Pt3GeSi2 [C222]
functional: HSE12s
remark: doubtful
computed E_gap: 0.00 eV

SnHfSi2O8 [C2/m]
functional: B1WC
computed E_gap: 4.48 eV

SrLuCuS3 [Cmcm]
functional: DFT (r2SCAN)
computed E_gap: 1.57 eV

AgCoP [F-43m]
functional: HSE12s
computed E_gap: 0.00 eV

RbYS2 [P63/mmc]
functional: hybrid DFT (HSE06)
computed E_gap: 3.37 eV
lab value: RbYS2 (R-3m): band gap = 4.04 eV (doped, band edge in photoluminescence excitation)

Cd5Mn3Se4Te4 [R3m], constrained to the Cd5Zn3Se4Te4 lattice
functional: PBEsol+DMFT
computed E_gap: 0.63 eV

Hf2InC [R-3m]
functional: hybrid DFT (HSE06)
computed E_gap: 0.00 eV
lab value: Hf2InC (211 MAX phase, P63/mmc): band gap = 0 eV (a metal, no gap)

InSbSSe2 [P3m1], +1.5% shear deformation between [11-20] and [1-100]
functional: HSE06+D3(BJ)
computed E_gap: 0.70 eV

GaAl3N4 [R3m]
functional: evGW0@PBEsol
computed E_gap: 4.24 eV
lab value: Al0.75Ga0.25N (alloy, wurtzite, P63mc): band gap = 5.25 eV (film, 300 K, deep-UV photoluminescence)

GeSe2 [P3121]
functional: hybrid DFT (HSE06)
computed E_gap: 2.11 eV
lab value: GeSe2 (amorphous): optical gap = 2.24 eV (298 K, approximate)

KGaPo2 [I4/mcm]
functional: HISS
computed E_gap: 1.19 eV

CsLiGeF6 [P312]
functional: optB88-vdW
computed E_gap: 5.61 eV

quartz-type GeO2, +4.5% shear deformation between [1-100] and [11-20]
functional: M05
computed E_gap: 6.49 eV
lab value: unstrained GeO2 (hexagonal, quartz type, P3121): band gap = 6.6 eV

Cd3Zn3S2Se4 [Cm]
functional: hybrid DFT (HSE06)
computed E_gap: 2.03 eV

PdRh2Pt [I-4m2]
functional: hybrid DFT (HSE06)
computed E_gap: 0.00 eV

Ti2WIn [P4/mmm], +2% [110] uniaxial strain
functional: HSE03+SOC
computed E_gap: 0.00 eV